Task: estimate the HSE06 result for ThPtO in No. 129.
Answer: computed bandgap energy 0.3 eV

Task: estimate the r²SCAN+rVV10 result for TlSb in No. 221.
Answer: computed bandgap energy 0.0 eV

Q: What does r²SCAN give for MgIrBi in F-43m?
A: The computed bandgap energy is 0.0 eV.

Q: What does HSE06 give for ZrLi2K2Se4 in No. 21?
A: The computed bandgap energy is 3.2 eV.

Q: What does HSE06 give for PdScAs in No. 216?
A: The computed bandgap energy is 0.8 eV.

Task: estimate the HSE06 result for GaBrCl in C2/m.
Answer: computed bandgap energy 3.8 eV

Task: estimate the r²SCAN result for NiCo3N in No. 221.
Answer: computed bandgap energy 0.0 eV

Q: What does r²SCAN give for BeNiSi3 in No. 160?
A: The computed bandgap energy is 0.0 eV.

Q: What does HSE06 give for Ag3BO3 in No. 155?
A: The computed bandgap energy is 0.0 eV.

Task: estimate the HSE06 result for Pb2K2O3 in No. 166.
Answer: computed bandgap energy 2.4 eV

Q: What does HSE06 give for SnO2 in No. 12?
A: The computed bandgap energy is 3.1 eV.
In experiments on SnO2 (rutile, P42/mnm), the band gap is 3.8 eV (powder, UV-vis-NIR diffuse reflectance).

Task: estimate the HSE06 result for InAlWO6 in P42nm.
Answer: computed bandgap energy 3.4 eV

Task: estimate the HSE06 result for Mn3As2 in No. 224.
Answer: computed bandgap energy 1.5 eV

Q: What does r²SCAN give for TiS in No. 187?
A: The computed bandgap energy is 0.0 eV.

Q: What does r²SCAN+rVV10 give for CuHf2 in No. 140?
A: The computed bandgap energy is 0.0 eV.

Task: estimate the r²SCAN result for ordered Rb0.5Na0.5IO3 in No. 146.
Answer: computed bandgap energy 3.5 eV

Task: estimate the r²SCAN result for Au3Fe in No. 123.
Answer: computed bandgap energy 0.0 eV

Q: What does HSE06 give for PdN2H4 in No. 71?
A: The computed bandgap energy is 4.2 eV.

Q: What does r²SCAN+rVV10 give for Mg2Ba2LiSb3 in No. 194?
A: The computed bandgap energy is 1.1 eV.

Task: estimate the r²SCAN+rVV10 result for ZnCaOS in No. 186.
Answer: computed bandgap energy 3.4 eV
Experiment gives it a band gap of 4.27 eV (powder, diffuse reflectance).

Q: What does r²SCAN give for BiKOF2 in No. 129?
A: The computed bandgap energy is 4.2 eV.

Task: estimate the G0W0 with spin-orbit coupling result for SrLiP in No. 194.
Answer: computed bandgap energy 2.5 eV

Task: estimate the HSE06 result for ordered K0.75Na0.25H in No. 221.
Answer: computed bandgap energy 3.2 eV

Q: What does r²SCAN give for LiTiGeBO6 in P1?
A: The computed bandgap energy is 4.2 eV.